First-principles data

At the r²SCAN level, a S_{Ge} center (5-fold site) in tetragonal Ru₂Ge₃ (1 in 24) shows a substitution energy of 1.49 eV.
According to WC, the (100) surface of Ba8La [I4/mmm] (6.3 Å film) has a theoretical band-gap energy of 0.00 eV.
At the r²SCAN level, monoclinic Mg₂Cd₄Se₅Te [Cm] shows a formation energy of -0.92 eV atom⁻¹.
At the BEEF-vdW level, triclinic Sb₆S₂Se₂Te₅ [P1̄] (remark: doubtful) shows a N(E) within ~0.4 eV of EF of 0.099 states/eV per atom.
At the SCAN+rVV10 level, rhombohedral In₄Ga₃P₂As₅ [R3m] shows a theoretical E_gap (HOMO-LUMO) of 0.000 eV.
At the HSE06 level, Pb substituting for Sc in Sc6TeO12 [R-3] (1 in 12) shows a theoretical largest Eg near the Fermi energy of 2.140 eV, a theoretical E_gap (HOMO-LUMO) of 0.959 eV, a total spin magnetic moment of the cell of 1 Bohr magnetons and a maximum spin magnetic moment on a single atom of 0.218 Bohr magnetons.
According to r²SCAN, a freestanding sheet of monoclinic In₃Ga₅Se₄S₄ [Pm] (1 layer) (remark: doubtful) has an IP of 6.13 eV.
According to optB88-vdW, cubic cobalt silicide Co₇Si [Fm3̄m] has a N(E) within ~0.4 eV of EF of 1.466 states/eV per atom, a spin polarisation in the vicinity of the Fermi level of -32.19 % and a maximum spin magnetic moment on a single atom of 1.391 Bohr magnetons.
At the HSE06 level, tetragonal Zr₃Ti₂Ag intermetallic [P4/mmm] (remark: doubtful: it includes the strain energy of another functional's geometry) shows a formation energy of 0.02 eV atom⁻¹.
According to HSE06+D3(BJ), trigonal IrSF [P3m1] has a theoretical band-gap energy of 2.28 eV.
At the HSE06 level, a (1 0 0)-oriented tetragonal hafnium silver germanide HfAgGe₂ surface [P4/nmm] (3.8 Å film) shows a theoretical band-gap energy of 0.00 eV.
At the HSEsol level, a Hᵢ× center in cubic barium titanium niobium oxide Ba₂TiNbO₆ [Fm3̄m] (30-atom cell) shows a N(E) within ~0.4 eV of EF of 0.212 states/eV per atom.
According to r²SCAN, monoclinic NbSn₂TeS₃Se₂ [Cm] (remark: doubtful: it includes the strain energy of another functional's geometry) has an energy of mixing ΔE_mix (reference states: NbSn₂S₄Se₂ and NbSn₂Te₄Se₂, both in space group C2/m) of -1.385 meV/atom.
According to r²SCAN, tetragonal RuPtAgAl₆ intermetallic [P4mm] has a lattice parameter a of 4.313 Å, a lattice constant c of 8.558 Å, a mass per unit volume of 5.902 g/cc, an average nearest-neighbor distance of 2.549 Å and an average distance from Ag to its 10 nearest neighbors of 2.684 Å.
At the LDA level, orthorhombic La₂AlGa intermetallic [Cmcm] (remark: doubtful: it includes the strain energy of another functional's geometry) shows a formation energy of -0.51 eV atom⁻¹.
At the r²SCAN level, C substituting for N (site 5 of 6) in GaAl5N6 [P3m1] (16.7% C) shows a lattice parameter a of 3.121 Å, a lattice constant c of 15.41 Å, an average of the 4 shortest interatomic distances from the doping site of 1.990 Å and a ΔV/V (per-atom volumes) of 2.537 %.
According to PBE0, monoclinic magnesium gold carbide Mg₁₅AuC₂₄ [Cm] (remark: doubtful: the run may have ended in a false, metastable or unconverged electronic or spin state) has a theoretical largest Eg near the Fermi energy of 1.206 eV, a theoretical E_gap (HOMO-LUMO) of 0.000 eV and a maximum spin magnetic moment on a single atom of 0.041 Bohr magnetons.
At the OFR2 level, a Vac_{Mo}× center in tetragonal MoPd₆Al intermetallic [P4/mmm] (32-atom cell, from the pure elements) (remark: doubtful: it includes the strain energy of another functional's geometry) shows a formation energy of 0.14 eV.
At the HSE06 level, a (1 0 0)-oriented Ruddlesden-Popper Rb₃Cd₂Cl₇ surface (7.8 Å film) shows an average nearest-neighbor distance of 2.776 Å, a film thickness (nucleus to nucleus) of 7.209 Å and a minimum atomic pair distance r_min of 2.538 Å.
At the HSE06 level, the (101̄0) face of trigonal Ti₃Pd₄In₂ intermetallic [P3̄m1] (7.7 Å film) shows a N(E) within ~0.2 eV of EF of 0.485 states/eV per atom, a spin polarisation in the vicinity of the Fermi level of -2.40 % and a maximum spin magnetic moment on a single atom of 1.007 Bohr magnetons.
At the r²SCAN level, the (100) surface of TiCoGe [Pnma] (9.2 Å film) shows a theoretical band-gap energy of 0.00 eV.
According to PBEsol, a (001) slab of Au₂Ag₃Zn₆ intermetallic (about 10 Å thick (on the ordered crystal's own axes), with Hg for the outermost Au) has an average nearest-neighbor distance of 2.691 Å, a distance between the outermost atomic planes of 9.521 Å and a substituent–host nearest-neighbor distance in the film of 2.728 Å.
At the AM05 level, the (1 0 1) face of tetragonal BaLa₂Zn₃ intermetallic [P4/mmm] (14.3 Å film) shows a WF of 1.54 eV.
According to DD-RSH-CAM, an As_{Ge} center in rhombohedral La₂GeI₂ [R3̄m] (1 in 7) (remark: doubtful) has a total spin magnetic moment of the cell of 1 Bohr magnetons.
According to HSE06, rhombohedral Sc₅CuSe₆S₂ [R3m] has a theoretical band-gap energy of 2.00 eV.
According to r²SCAN+rVV10, a (0 1 0)-oriented monoclinic strontium scandium copper telluride SrScCuTe₃ surface [P2₁/m] (10.5 Å film) has an electron affinity of 3.96 eV.
According to WC, a (0 1 0)-oriented monoclinic copper cadmium aluminum telluride CuCdAlTe₃ surface [Cm] (4.3 Å film) (remark: doubtful: it includes the strain energy of another functional's geometry) has a γ_surf of 0.37 J/m2.
At the DSH level, a Se_{Cl} center (site 1 of 2) in rhombohedral cesium potassium indium chloride CsK₂InCl₆ [R3] (1 in 18) shows a theoretical E_gap (HOMO-LUMO) of 4.265 eV, a total spin magnetic moment of the cell of 1 Bohr magnetons and a maximum spin magnetic moment on a single atom of 0.670 Bohr magnetons.
At the r²SCAN level, a Vac_{Ti}× center (next to 4 O) in tetragonal Ti₈CO₄ [P4̄m2] (26-atom cell, from the pure elements) shows a formation energy of 1.26 eV.
At the vdW-DF2 level, a Bi_{Se} center (3-fold site) in γ-Sr₂GeSe₄ (1 in 16) (remark: doubtful) shows a theoretical largest Eg near the Fermi energy of 0.742 eV. Measurements on undoped Sr2GeSe4 (Ama2) find a band gap of 2.0 eV (optical).
According to HSE06, Co substituting for Rh (site 2 of 2) in Ru3Rh [P-6m2] (11.1% Co) has a N(E) within ~0.4 eV of EF of 0.683 states/eV per atom, a spin polarisation in the vicinity of the Fermi level of -0.86 % and a maximum spin magnetic moment on a single atom of 2.314 Bohr magnetons.
At the rVV10 level, a P_{Se} center (next to 3 Sb) in monoclinic Ge₂Sb₄Se₃Te₅ [Cm] (1 in 9) shows a substitution energy of 0.84 eV.